Simulation summary

Q: What does HSE06 give for Ba₂SrI₆ (P6̄2m)?
A: The calculated E_gap is 3.81 eV.

Task: estimate the PBEsol+DMFT result for Au₂Co₂TeO₆ (C2/m) ((010)-plane biaxial strain: +3%).
Answer: maximum dynamically screened moment of a d shell in the paramagnetic state 2.879 μ_B and largest equal-time local magnetic moment of any d shell 2.903 μ_B

Task: estimate the PBEsol result for BaCdBiBr (P4/nmm).
Answer: volume per atom 31.3 Å³/atom

Task: estimate the PBEsol result for Ba₂Pt₄GeSb₃ (P4̄m2) (remark: doubtful).
Answer: density of states N(E) averaged over approximately EF ± 0.2 eV 0.556 states/eV per atom

Q: What does rVV10 give for C₁₂H₉NOS₂ (P2₁/c) (external pressure of 2 GPa) (remark: doubtful: the cell isn't fully relaxed)?
A: The harmonic mean of the directional hole effective masses is 1.480 m_0.

In experiments on URh2Si2 (I4/mmm), the ordered moment is 1.96 μB (for U, at 4.2 K, by neutron diffraction, on a polycrystal).
Q: What does HSEsol give for URh₂Si₂ (I4/mmm) ((110)-plane biaxial strain: +3.6%)?
A: The density of states N(E) averaged over approximately EF ± 0.4 eV is 0.308 states/eV per atom and the maximum local spin moment is 2.203 μ_B.

Task: estimate the PBEsol result for V₂Mn₃CoPb₂ (R3m) (remark: doubtful: the average over energy may be far from the value at the Fermi level itself, and can even change the other way).
Answer: density of states N(E) averaged over approximately EF ± 0.2 eV 0.728 states/eV per atom

Experiment gives unstrained ZnO (P63mc) a volume of 11.80 Å³/atom (diffraction).
Q: What does r2SCAN give for rock salt zinc oxide (-0.5% [111] uniaxial strain)?
A: The volume per atom is 9.7 Å³/atom.

Q: What does HSE06 give for calcium tungstate (I4₁/a) ([110]–[001] shear strain: +6.75%)?
A: The calculated E_gap is 5.57 eV.

Task: estimate the PBEsol result for LaFeSi₃ (I4mm).
Answer: formation enthalpy -0.67 eV atom⁻¹

Task: estimate the PBEsol result for simple hexagonal silicon (starting from the Cmcm structure).
Answer: density of states N(E) averaged over approximately EF ± 0.4 eV 0.392 states/eV per atom and energy relative to the P6/mmm phase 2.29 meV/atom

Task: estimate the B3LYP result for Ag₂ZnSiSSe₃ (Cm) ((001)-plane biaxial strain: +2.4%).
Answer: calculated smallest valence-to-conduction band gap at the same k-point 2.128 eV